Computed values

Crystal & Symmetry & Method & Remark & E$_f$ [eV per atom] & experiment \\
\hline
Ga$_4$Ba$_7$As$_9$ & Pmmn, no. 59 & PET-OMAD-S (machine-learned potential) & - & -0.90 & - \\
NiPdGeSi & Pmn2$_1$, no. 31 & PET-OMat-S (machine-learned potential) & - & -0.39 & - \\
ordered Ga$_{0.5}$Al$_{0.5}$As$_{0.5}$Sb$_{0.5}$ & Cm, no. 8 & PET-OMat-S (machine-learned potential) & - & -0.25 & - \\
Li3PS2Se2 & P-421m & SevenNet-l3i5 (machine-learned potential) & - & -0.84 & - \\
PdPtGeSi & Pmn2$_1$, no. 31 & DFT-LDA & doubtful: it includes the strain energy of another functional's geometry & -0.58 & - \\
C49 TiSi$_2$ & - & PET-MAD-S 1.6 (machine-learned potential) & - & -0.55 & TiSi2 (Fddd): formation enthalpy = -160 kJ/mol (mass spectrometry) \\
TaNb3Cr8 & P3m1 & optB88-vdW & doubtful: it includes the strain energy of another functional's geometry & -0.02 & - \\
Ta2NbSi6 & C222 & rev-vdW-DF2 & doubtful: it includes the strain energy of another functional's geometry & -0.47 & - \\
InScYN$_3$ & Imm2, no. 44 & SevenNet-l3i5 (machine-learned potential) & - & -1.10 & - \\
PbSnSi$_2$ & P3m1, no. 156 & PW91 & doubtful: it includes the strain energy of another functional's geometry & 0.35 & - \\
ordered HgS$_{0.5}$Se$_{0.5}$ & P3m1, no. 156 & r2SCAN+D4 & doubtful: it includes the strain energy of another functional's geometry & -0.24 & - \\
TiMoN & I-4m2 & GGA-PBEsol & - & -0.97 & - \\